Calculated properties

## spinel Co2O4Zn
optB86b-vdW results
lattice constant a: 8.094 Å
lab value: a = 8.108 Å (spinel)

## Mn5Si3-type Si3Y5
LAK results
formation energy per atom: -0.7 eV/atom

## Sn3Zr5 in #193
r2SCAN meta-GGA results
formation energy per atom: -0.6 eV/atom
lab value: formation enthalpy -0.738 eV per atom

## Ba2HgS5 in #62
HSE06+D3 results
computed bandgap energy: 2.7 eV

## HoN in Fm-3m, on the r2SCAN structure
HISS results
remark: 4f levels left out
computed bandgap energy: 1.4 eV
lab value: HoN (Fm-3m): smallest direct gap 1.48 eV (film, optical spectroscopy)

## rocksalt HLi, structure from r2SCAN relaxation
r2SCAN with independent particles and HSE06's gap results
high-frequency dielectric constant ε∞: 3.67
lab value: electronic permittivity 3.6 (low temperature)

## zincblende GaSb
SCAN results
longitudinal sound speed: 4.25 km/s
transverse elastic wave velocity: 2.48 km/s
Debye temp.: 266 K
lab value: longitudinal speed of sound 4.26 km/s (298 K), transverse speed of sound 2.52 km/s, Debye temperature 265 K

## B1 CTa
revPBE results
c33: 704 GPa
c44: 175 GPa
c66: 175 GPa
lab value: C44 190 GPa (B1, single crystal, neutron data)

## Ir2S3 in Pbcn
MS2 results
lattice constant a: 8.462 Å
cell length b: 6.011 Å
lattice parameter c: 6.148 Å

## 6H-perovskite Ba3O9Sb2Zn
r2SCAN0 results
computed bandgap energy: 5.7 eV

## fluorite-type AuGa2
r2SCANh results
aggregate shear modulus: 19.6 GPa
isotropic Young's modulus: 54.7 GPa
Poisson coefficient ν in the isotropic approximation: 0.398
c11: 104 GPa
c12: 81.4 GPa
c13: 81.4 GPa

## T′-CuNd2O4 in #139
revPBE results
lattice constant a: 4.005 Å
lattice parameter c: 12.469 Å
lab value: a = 3.942, c = 12.165 Å (tetragonal, ceramic, 298 K, powder X-ray diffraction)

## Cu6La4MnS10 in #2
vdW-DF-cx results
lattice constant a: 6.459 Å
cell length b: 7.267 Å
lattice parameter c: 8.751 Å
α: 83.30 degrees
lattice angle β: 74.27 degrees
lattice angle γ: 89.88 degrees

## altaite (PbTe)
optB88-vdW results
longitudinal sound speed: 3.06 km/s
transverse elastic wave velocity: 1.77 km/s
Debye temp.: 169 K
lab value: longitudinal speed of sound 2910 m/s (rock-salt, ultrasonic), transverse speed of sound 1600 m/s (NaCl type), Debye temperature 125 K (cubic, single crystal)

## Rh2TiSn in I4/mmm
AM05 results
lattice constant a: 4.081 Å
lattice parameter c: 7.300 Å

## kesterite Cu2S4SnZn
vdW-DF3-opt2 results
computed Eg (direct): 0.06 eV

## AsBrHg3S4 in #186, structure from r2SCAN relaxation
r2SCAN0 results
computed Eg (direct): 3.48 eV

## sphene (CaO5SiTi) in #15
r2SCAN+D3 results
formation energy per atom: -3.4 eV/atom
lab value: CaO5SiTi (sphene): formation enthalpy -2603.3 kJ/mol (298 K)

## ErO4V in #141
r2SCAN meta-GGA results
lattice constant a: 7.059 Å
lattice parameter c: 6.238 Å
lab value: a = 7.098, c = 6.272 Å (diffraction)

## strontiofluorite (F2Sr)
DFT-LDA results
remark: of the electrons alone, at long wavelengths
RI: 1.53
optical birefringence: 0.000
lab value: refractive index 1.44

## CeClO4W in #7
r2SCAN+D3 results
Ce spin moment: 0.95 Bohr magnetons

## rhombohedral BiFeO3
PBE+D3 results
lattice constant a: 5.585 Å
lattice parameter c: 13.791 Å
lab value: a = 5.579, c = 13.869 Å (rhombohedrally distorted perovskite, ceramic, 298 K)

## hawleyite (CdS)
revPBE results
c33: 62.0 GPa
c44: 25.4 GPa
c66: 25.4 GPa

## B35 FeGe
vdW-DF3-opt2 results
V/N: 14 Å^3/atom
lab value: FeGe (P213): volume 12.89 Å³/atom (diffraction)